PBEsol run on Ti4GaSiN2 (P-6m2) finished: formation energy per atom = -1.36 eV per atom
PET-OMAD-S (machine-learned potential) run on Ba2Au (P-3m1) finished: formation energy per atom = -0.41 eV per atom
LDA run on Ga5Al2NAs6 (R3m) (remark: doubtful: it includes the strain energy of another functional's geometry) finished: formation energy per atom = -0.26 eV per atom
PET-OMat-S (machine-learned potential) run on intermetallic LiNbCu4 (F-43m) finished: formation energy per atom = 0.12 eV per atom
SCAN run on gold aluminum telluride (AuAlTe2) (R-3m) (remark: doubtful: it includes the strain energy of another functional's geometry) finished: formation energy per atom = -0.26 eV per atom
PBEsol run on HfRu2B2 (I4/mmm) finished: formation energy per atom = -0.48 eV per atom
PET-MAD-S 1.6 (machine-learned potential) run on intermetallic CaAl4 (I4/mmm) finished: formation energy per atom = -0.21 eV per atom
PBEsol run on Al2SnGeSe3S (Cm) finished: formation energy per atom = -0.57 eV per atom
MACE-MPA-0 (machine-learned potential) run on hafnium zirconium titanium selenide (Hf2ZrTiSe8) (P3m1) (remark: doubtful: it includes the strain energy of another functional's geometry) finished: formation energy per atom = -1.27 eV per atom
r2SCAN+rVV10 run on Cu2ZnSiSe2Te2 (C2) finished: formation energy per atom = -0.33 eV per atom
PBEsol run on intermetallic BaSrPdAg (F-43m) finished: formation energy per atom = -0.33 eV per atom
PBEsol run on NaIn2ClBr2 (I4/mmm) finished: formation energy per atom = -1.03 eV per atom
MACE-MPA-0+D3(BJ) (machine-learned potential) run on AuAlS2 (R-3m) finished: formation energy per atom = -0.80 eV per atom
PBEsol run on hafnium tin zirconium phosphide (HfSn3Zr4P2) (Fmmm) finished: formation energy per atom = 0.14 eV per atom
r2SCAN run on Pb2Sn4TeSe5 (C2) finished: formation energy per atom = -0.47 eV per atom
rVV10 run on BaO4Br2 (Ccce) finished: formation energy per atom = -1.04 eV per atom
revTPSS run on sodium copper sulfide (NaCuS) (P-6m2) finished: formation energy per atom = -0.58 eV per atom
PET-MAD-S 1.6 (machine-learned potential) run on scandium zinc silicide (Sc3Zn4Si2) (P-62m) finished: formation energy per atom = -0.64 eV per atom
WC run on barium strontium magnesium arsenide (BaSr3Mg2As4) (Cm) (remark: doubtful: it includes the strain energy of another functional's geometry) finished: formation energy per atom = -1.06 eV per atom
r2SCAN+SOC run on HgBeC4N4S4 (I-4) finished: formation energy per atom = -0.09 eV per atom
r2SCAN+rVV10 run on ZrMoSe2Te2 (P3m1) finished: formation energy per atom = -0.74 eV per atom
r2SCAN run on intermetallic ZrPd6In (P4/mmm) finished: formation energy per atom = -0.71 eV per atom
vdW-DF-cx run on AlB2AsPSb (Cm) (remark: doubtful: it includes the strain energy of another functional's geometry) finished: formation energy per atom = 0.07 eV per atom
HSE06 run on titanium silicide (TiSi2) (P6422) finished: formation energy per atom = -0.56 eV per atom; vs experimental value: TiSi2 (Fddd): formation enthalpy -171 kJ/mol (solute-solvent drop calorimetry)